Within HSE12, a (001) film of AgBS2 (about 9 Å thick (on the ordered crystal's own axes)) is found to have a theoretical lowest direct band-gap energy E_dir of 3.137 eV. The (010) surface of Na2TlAs (P21/m) (6.8 Å film) was studied in HSE06, where its theoretical lowest direct band-gap energy E_dir equals 1.186 eV. BaZnCl4 (Pbcn) was studied in r2SCAN, where its theoretical lowest direct band-gap energy E_dir equals 5.420 eV. BaCa3Ge2 (Pmc21) was studied in r2SCAN, where its theoretical lowest direct band-gap energy E_dir equals 0.526 eV. Within HSE06, Ga2AlAs3 (100) (C2) (d_slab = 6.0 Å) is found to have a theoretical lowest direct band-gap energy E_dir of 0.870 eV. A 2D sheet of ordered In0.75Ga0.25Se (Cm) (2-layer) was studied in HSE06+D3(BJ), where its theoretical lowest direct band-gap energy E_dir equals 1.902 eV. The (100) surface of MgLaNO (Pca21) (11.4 Å film) was studied in HSE06, where its theoretical lowest direct band-gap energy E_dir equals 2.524 eV. Within PBEsol, ScInS2 (11-20) (P63/mmc) (d_slab = 3.7 Å) is found to have a theoretical lowest direct band-gap energy E_dir of 1.909 eV. Within HSE06, the (110) surface of Rb2KOCl (Cmcm) (3.9 Å film) is found to have a theoretical lowest direct band-gap energy E_dir of 1.739 eV. ordered CdS0.5Te0.5 (010) (Pmc21) (d_slab = 7.5 Å) was studied in HSE06, where its theoretical lowest direct band-gap energy E_dir equals 1.704 eV. In experiments on Li2CdSiS4 (Pmn21), the band gap is 3.76 eV. Li2CdSiS4 (I-4) was studied in PBEsol, where its theoretical lowest direct band-gap energy E_dir equals 3.320 eV. The (100) surface of SnGe2Se2Te (Cmc21) (8.7 Å film) was studied in r2SCAN, where its theoretical lowest direct band-gap energy E_dir equals 0.987 eV. Ga4AlN3P2 (100) (C2) (d_slab = 15.4 Å) was studied in HSE06, where its theoretical lowest direct band-gap energy E_dir equals 1.272 eV. Within HSE06, Cu2ZnSiS3Te (Cm) is found to have a theoretical lowest direct band-gap energy E_dir of 1.985 eV. MgHg2Se3 (100) (Imm2) (d_slab = 8.6 Å) was studied in EV93, where its theoretical lowest direct band-gap energy E_dir equals 1.432 eV. ordered Hf0.75Ti0.25Se2 (P2/m) was studied in HSEsol, where its theoretical lowest direct band-gap energy E_dir equals 0.790 eV. TiFeCoGa (F-43m) was studied in HSE06, where its theoretical lowest direct band-gap energy E_dir equals 1.043 eV. Within HISS, CuSnSbSe3 (010) (P21/m) (d_slab = 10.0 Å) is found to have a theoretical lowest direct band-gap energy E_dir of 1.108 eV. Within BEEF-vdW, Rb2PoCl6 (I4/m) is found to have a theoretical lowest direct band-gap energy E_dir of 3.701 eV. Within HISS, ordered Hg0.5Zn0.5S (010) (Cm) (d_slab = 5.9 Å) is found to have a theoretical lowest direct band-gap energy E_dir of 2.851 eV. A 2D sheet of WMoS2Te2 (Pm) (1-layer slab) was studied in HSE06, where its theoretical lowest direct band-gap energy E_dir equals 1.795 eV. As measured, bulk Lu2O3 (Ia-3) has a band gap of 5.5 eV. Within HSE06, monoclinic lutetium oxide (100) (C2/m) (d_slab = 17.9 Å) is found to have a theoretical lowest direct band-gap energy E_dir of 4.796 eV. Within HSE06+D3, Hf3TiS2Se6 (C2/m) is found to have a theoretical lowest direct band-gap energy E_dir of 0.870 eV. Within HSE06, thallium astatide (001) (Fm-3m) (d_slab = 3.5 Å) is found to have a theoretical lowest direct band-gap energy E_dir of 2.873 eV.